| Compound | Space group | System | measured | Method | Result |
|---|---|---|---|---|---|
| Hf₂SrBaO₆ | Cmmm | - | - | PBE | unit cell dimension a 8.341 angstrom; cell parameter along the b axis 8.341 angstrom; unit cell dimension c 4.168 angstrom |
| TaSiC₂ | P3m1 | - | - | r2SCAN | unit cell dimension a 3.210 angstrom; unit cell dimension c 5.523 angstrom |
| NiCo₂Fe | P4/mmm | gold replacing nickel (Au_Ni), dopant: Au, 25% | - | PBEsol | unit cell dimension a 3.528 angstrom; unit cell dimension c 3.536 angstrom; average bond length at the dopant site (12 nearest neighbors) 2.556 angstrom; lattice volume change on a per-atom basis 4.155 % |
| orthorhombic NaO4Cl | Cmcm | - | a = 6.49 Å (oC24, on the paper's own axes), density 2.499 g/cm³ (orthorhombic, 293 K) | PBE | unit cell dimension a 7.212 angstrom; cell parameter along the b axis 6.584 angstrom; calculated density 2.377 g/cm^3; mean NN distance 1.624 angstrom; average bond length from Na to its 8 closest atoms 2.601 angstrom |
| TaZrC₂ | R3̄m | - | - | PBEsol | unit cell dimension a 3.209 angstrom; unit cell dimension c 15.80 angstrom |
| ordered Hf₀.₅Ti₀.₅O₂ | I4̄m2 | - | Hf0.5Ti0.5O2 (Pbcn): density 7.21 g/cm³ | r2SCAN | unit cell dimension a 3.887 angstrom; unit cell dimension c 10.04 angstrom; calculated density 6.354 g/cm^3; mean NN distance 1.983 angstrom; shortest interatomic contact 1.975 angstrom |
| Cu₂SeBr | R3m | chlorine replacing bromine (Cl_Br), dopant: Cl, 14.3% | - | r2SCAN | unit cell dimension a 3.875 angstrom; unit cell dimension c 19.71 angstrom; average bond length at the dopant site (4 nearest neighbors) 2.402 angstrom; lattice volume change on a per-atom basis -1.013 % |
| zinc-blende CuCl | F-43m | - | a = 5.406 Å (γ, cubic, 298 K), density 4.14 g/cm³ (nantokite, measured specific gravity) | r2SCAN | unit cell dimension a 5.358 angstrom; calculated density 4.276 g/cm^3; mean NN distance 2.320 angstrom; shortest interatomic contact 2.320 angstrom |
| Mo₂SSe₂Te | P3m1 | phosphorus replacing tellurium (P_Te) (site 2 of 2), substitution level 1/6 | - | r²SCAN+D3(BJ) | unit cell dimension a 3.317 angstrom; unit cell dimension c 25.96 angstrom; average bond length at the dopant site (3 nearest neighbors) 2.432 angstrom; lattice volume change on a per-atom basis -1.362 % |
| barium orthoplumbate | Pbam | - | Ba2PbO4 (tetragonal, I4/mmm): density 7.34 g/cm³ | PBE | unit cell dimension a 6.559 angstrom; cell parameter along the b axis 10.75 angstrom; unit cell dimension c 3.651 angstrom; calculated density 7.043 g/cm^3; mean NN distance 2.367 angstrom; average bond length from Pb to its 6 closest atoms 2.298 angstrom |
| TiZrHf₂O₈ | I4̄ | - | - | PBEsol | unit cell dimension a 5.007 angstrom; unit cell dimension c 10.34 angstrom |
| cubic diamond (carbon) | - | - | a = 3.567 Å (diamond, 298 K, natural specimen, X-ray diffraction) | PBE | unit cell dimension a 3.571 angstrom |
| Sn3GeO8 | Immm | F substituting for O (site 3 of 3), 1 in 16 | - | PBEsol | unit cell dimension a 6.314 angstrom; cell parameter along the b axis 6.755 angstrom; unit cell dimension c 6.651 angstrom; average bond length at the dopant site (3 nearest neighbors) 2.189 angstrom; lattice volume change on a per-atom basis 3.169 % |
| YScInN3 | Imm2 | Hf substituting for Y, 1 in 5 | - | PBEsol | unit cell dimension a 3.290 angstrom; cell parameter along the b axis 4.657 angstrom; unit cell dimension c 9.798 angstrom; average bond length at the dopant site (6 nearest neighbors) 2.235 angstrom; lattice volume change on a per-atom basis -1.569 % |
| ReW | Cmmm | manganese replacing tungsten (Mn_W), dopant: Mn, 12.5% | - | PBEsol | unit cell dimension a 3.093 angstrom; cell parameter along the b axis 4.409 angstrom; unit cell dimension c 4.388 angstrom; average bond length at the dopant site (8 nearest neighbors) 2.668 angstrom; lattice volume change on a per-atom basis -1.456 % |
| BaTaS3 | P63/mmc | - | a = 6.826, c = 5.776 Å (2H-BaNiO3 type), density 5.8 g/cm³ (hexagonal, BaVS3 type) | PBEsol | unit cell dimension a 6.794 angstrom; unit cell dimension c 5.648 angstrom; calculated density 6.096 g/cm^3; mean NN distance 2.658 angstrom; shortest interatomic contact 2.474 angstrom |
| Al₅Zn₂ | C2/m | - | - | PBE | unit cell dimension a 9.446 angstrom; cell parameter along the b axis 2.882 angstrom; unit cell dimension c 8.374 angstrom |
| Zr₂HfN₃ | P3̄m1 | fluorine replacing nitrogen (F_N) (next to 6 Zr), dopant: F, 16.7% | - | LDA | unit cell dimension a 3.163 angstrom; unit cell dimension c 8.205 angstrom; average bond length at the dopant site (6 nearest neighbors) 2.505 angstrom; lattice volume change on a per-atom basis 3.371 % |
| osbornite (titanium nitride) | - | oxygen replacing nitrogen (O_N), dopant: O, 12.5% | - | PBE | unit cell dimension a 4.257 angstrom; average bond length at the dopant site (6 nearest neighbors) 2.217 angstrom; lattice volume change on a per-atom basis 0.686 % |
| Ga₄RuLi | P4/mmm | manganese replacing lithium (Mn_Li), substitution level 1/4 | - | PBE | unit cell dimension a 4.392 angstrom; unit cell dimension c 5.383 angstrom; average bond length at the dopant site (10 nearest neighbors) 2.595 angstrom; lattice volume change on a per-atom basis -1.039 % |
| B2NP | P3m1 | - | - | PBEsol | unit cell dimension a 2.876 angstrom; unit cell dimension c 4.853 angstrom |
| ordered AlP₀.₅As₀.₅ | Cm | tellurium replacing arsenic (Te_As), biaxially strained by -3.6% in the (112̄0) plane ({110} in cubic notation), 11.1% replaced by tellurium | - | PBEsol | unit cell dimension a 6.581 angstrom; cell parameter along the b axis 4.090 angstrom; unit cell dimension c 6.583 angstrom; average bond length at the dopant site (4 nearest neighbors) 2.628 angstrom; lattice volume change on a per-atom basis 1.020 % |
| NbWTe4 | P-6m2 | Bi substituting for Te (next to 3 Nb), 1 in 16 | - | rev-vdW-DF2 | unit cell dimension a 3.559 angstrom; unit cell dimension c 14.23 angstrom; average bond length at the dopant site (3 nearest neighbors) 3.007 angstrom; lattice volume change on a per-atom basis 0.072 % |
| 3R-tantalum disulfide | - | - | a = 3.32, c = 17.94 Å (3-layer polytype, powder X-ray diffraction); TaS2 (hexagonal, P63/mmc): density 6.86 g/cm³ | PBE+D3(BJ) | unit cell dimension a 3.300 angstrom; unit cell dimension c 17.87 angstrom; calculated density 7.247 g/cm^3; mean NN distance 2.466 angstrom; average layer spacing d_avg 5.956 angstrom |
| half-Heusler MgAuSn | F-43m | - | a = 6.41 Å (diffraction) | PBEsol | unit cell dimension a 6.419 angstrom |
| ordered WSe₀.₅Te₁.₅ | P3m1 | antimony replacing tellurium (Sb_Te) (site 3 of 3), substitution level 1/12 | - | rev-vdW-DF2 | unit cell dimension a 3.466 angstrom; unit cell dimension c 13.83 angstrom; average bond length at the dopant site (3 nearest neighbors) 2.780 angstrom; lattice volume change on a per-atom basis -0.709 % |
| MoTaN | P4/nmm | carbon replacing nitrogen (C_N), substitution level 1/8 | - | PBE | unit cell dimension a 3.099 angstrom; unit cell dimension c 7.819 angstrom; average bond length at the dopant site (6 nearest neighbors) 2.193 angstrom; lattice volume change on a per-atom basis 0.360 % |
| nickel trialuminide | R3̄m | - | NiAl3 (ε, Pnma): density 3.95 g/cm³ | PBEsol | unit cell dimension a 2.824 angstrom; unit cell dimension c 24.61 angstrom; calculated density 4.091 g/cm^3; mean NN distance 2.534 angstrom; shortest interatomic contact 2.444 angstrom |
| Pd₂MnTiSb₂ | R3m | - | - | LDA | unit cell dimension a 4.303 angstrom; unit cell dimension c 21.21 angstrom |
| CdHgZn2Se4 | Pmm2 | - | - | PBE | unit cell dimension a 4.206 angstrom; cell parameter along the b axis 8.408 angstrom; unit cell dimension c 6.038 angstrom; calculated density 5.908 g/cm^3; mean NN distance 2.546 angstrom; average bond length from Zn to its 4 closest atoms 2.504 angstrom |
| Nb₂Si₃C₅ | R3m | tantalum replacing niobium (Ta_Nb) (site 2 of 2), dopant: Ta, 25% | - | PBEsol | unit cell dimension a 3.174 angstrom; unit cell dimension c 40.63 angstrom; average bond length at the dopant site (4 nearest neighbors) 2.054 angstrom; lattice volume change on a per-atom basis 0.075 % |
| ordered Zr₀.₇₅Ti₀.₂₅N | P4/mmm | hafnium replacing zirconium (Hf_Zr) (site 1 of 2), +0.75% (001) epitaxial strain, dopant fraction 1/12 | - | PBE | unit cell dimension a 3.228 angstrom; unit cell dimension c 9.008 angstrom; average bond length at the dopant site (6 nearest neighbors) 2.263 angstrom; lattice volume change on a per-atom basis -0.065 % |